Calculated properties

triclinic Sc₁₃Ni₂ (space group P1̄, No. 2) was studied in r2SCAN, where its V/N equals 22.5 Å3/atom.

Within r2SCAN+rVV10, RbAmS2 (space group P63/mmc) is found to have a V/N of 28.2 Å3/atom.

monoclinic K₂MoF₅ (space group C2/c, No. 15) was studied in r2SCAN+U, where its V/N equals 17.6 Å3/atom.

Within r2SCAN, Ba2BiV3O11 (space group P21/c) is found to have a V/N of 15.5 Å3/atom. In experiments on it, the volume is 15.39 Å³/atom (diffraction).

Within r2SCAN+rVV10, triclinic GaTeSe₂ (space group P1, No. 1) is found to have a V/N of 29.8 Å3/atom.

Within r2SCAN, tetragonal ordered ScMg₀.₂₅Zn₀.₇₅ (space group P4/mmm, No. 123) is found to have a V/N of 19.7 Å3/atom.

Within r2SCAN+rVV10, rhombohedral Y₂PdTe (space group R3̄m, No. 166) is found to have a V/N of 26.7 Å3/atom.

Within r2SCAN, Sr2RhO4 (space group I41/acd) is found to have a V/N of 13.7 Å3/atom.

Within r2SCAN+rVV10, monoclinic C₆H₆CoN₈O₄ (space group C2/c, No. 15) is found to have a V/N of 9.6 Å3/atom. In the lab, C6H6CoN8O4 (C2/c) shows a volume of 10.05 Å³/atom (293 K, diffraction).

tetragonal Y₅NiZn₄ (space group P4/mmm, No. 123) was studied in r2SCAN, where its V/N equals 21.9 Å3/atom.

cubic Y₃Ru₃InGa₈ (space group Pm3̄m, No. 221) was studied in r2SCAN, where its V/N equals 17.6 Å3/atom.

monoclinic Co₅V₂O₈(OH)₄ (space group C2/m, No. 12) was studied in r2SCAN+U, where its V/N equals 9.8 Å3/atom.